First-principles data

1. Ga2AlAs3 [I-4m2], at 0.5 GPa: DFT-HSE06 calculated band gap 1.82 eV
2. TiPdAl [P63/mmc], +2% biaxial strain in the (0001) plane: DFT-HSE06 calculated band gap 0.00 eV
3. HfNb3PdIn [P1]: r2SCAN+SOC calculated band gap 0.00 eV
4. rhombohedral GeIn<sub>2</sub>Te<sub>4</sub> [R-3m, rhombohedral]: rVV10 calculated band gap 0.00 eV
5. monoclinic Lu<sub>4</sub>S<sub>4</sub>SeTe [C2/m, monoclinic]: DFT-PBEsol calculated band gap 1.54 eV
6. monoclinic nickel trialuminide [C2/m, monoclinic], -1% strain applied along the [100] axis: DFT (LDA) calculated band gap 0.00 eV; vs experiment: unstrained NiAl3 (Pnma): band gap = 0 eV (metallic, no gap)
7. 3R-molybdenum disulfide, -1% strain applied along the [1-100] axis: rVV10 calculated band gap 0.84 eV
8. monoclinic ClITl<sub>2</sub> [Pm, monoclinic]: r2SCAN+rVV10+SOC calculated band gap 1.73 eV
9. monoclinic ClF<sub>3</sub>H<sub>2</sub>Na<sub>2</sub> [Pm, monoclinic], +4.5% biaxial strain in (001), no Poisson relaxation: sX-LDA calculated band gap 5.48 eV
10. hexagonal C<sub>2</sub>N<sub>3</sub>Zr<sub>5</sub> [P-6m2, hexagonal]: LAK calculated band gap 0.00 eV
11. P2Se5 [Fdd2], on the lattice of As2Se5: r2SCAN50 calculated band gap 5.35 eV
12. rhombohedral CrO<sub>6</sub>Sn<sub>2</sub>Zn [R3, rhombohedral]: PBEsol+SOC calculated band gap 0.00 eV
13. cubic perovskite strontium ferrate(IV) [Pm-3m, cubic], uniaxial [001] strain of +4.5%, laterally clamped: DFT-HSE06 calculated band gap 0.00 eV; vs experiment: SrFeO3 (Pm-3m): band gap = 0.0 eV (film, ellipsometry)
14. Ge3As4 [P63/m]: DFT-HSE06 calculated band gap 0.00 eV
15. tetragonal Al<sub>3</sub>CoNiRu [P4mm, tetragonal], +2% (110) biaxial strain: rMS-RPBEl calculated band gap 0.00 eV
16. tetragonal Ta<sub>3</sub>Tl [P4/mmm, tetragonal], under 4.5 GPa: HISS calculated band gap 0.00 eV
17. rhombohedral Bi<sub>2</sub>Ga<sub>3</sub>In<sub>2</sub>P<sub>3</sub> [R3m, rhombohedral], with the lattice vectors of In<sub>2</sub>Ga<sub>3</sub>As<sub>3</sub>Bi<sub>2</sub>: DFT-HSE06 calculated band gap 0.00 eV
18. tetragonal Br<sub>5</sub>Cs<sub>4</sub>Tl [I4, tetragonal], -0.5% (001) biaxial strain: DFT-HSE06 calculated band gap 4.83 eV
19. monoclinic K<sub>2</sub>PbS<sub>3</sub>SeTh [Pm, monoclinic]: DFT-r2SCAN calculated band gap 2.19 eV
20. MgCdO2 [I-42d]: DFT-HSE06 calculated band gap 2.67 eV
21. FeCu2Pt [P4/mmm]: DFT-HSE06 calculated band gap 0.00 eV
22. orthorhombic silicon carbide [Imm2, orthorhombic], -0.8% (100) biaxial strain: DFT-HSE06 calculated band gap 1.45 eV; vs experiment: unstrained SiC (phase not stated): band gap = 2.3 eV (298 K, one of two polymorphs)
23. monoclinic BaBi<sub>2</sub>O<sub>4</sub> [C2/m, monoclinic], under 6 GPa: optB88-vdW calculated band gap 2.55 eV
24. rhombohedral Al<sub>2</sub>B<sub>5</sub>N<sub>6</sub>P [R3m, rhombohedral]: r2SCAN+SOC calculated band gap 0.00 eV
25. orthorhombic FrH<sub>2</sub>Pt [Cmcm, orthorhombic]: HSEsol calculated band gap 0.00 eV
26. trigonal SbTe<sub>2</sub>Y<sub>3</sub> [P-3m1, trigonal], with the lattice vectors of In<sub>3</sub>SbTe<sub>2</sub>: DFT-PBEsol calculated band gap 0.00 eV
27. NaLiSrSiO4 [I-4]: DFT-HSE06 calculated band gap 6.36 eV
28. Cs2Ge2O3 [R-3m]: r2SCAN0 calculated band gap 2.79 eV
29. orthorhombic I<sub>4</sub>LiNa<sub>2</sub>Tl [Cmmm, orthorhombic], +0.5% (010) biaxial strain: DFT (LDA) calculated band gap 2.49 eV
30. V2Nb2CN3 [Amm2]: optB88-vdW calculated band gap 0.00 eV
31. rutile zinc fluoride [P4<sub>2</sub>/mnm, tetragonal]: DFT (LDA) calculated band gap 3.35 eV; vs experiment: band gap = 7.0 eV
32. rhombohedral BaCu<sub>2</sub>Mg [R3m, rhombohedral]: WC calculated band gap 0.00 eV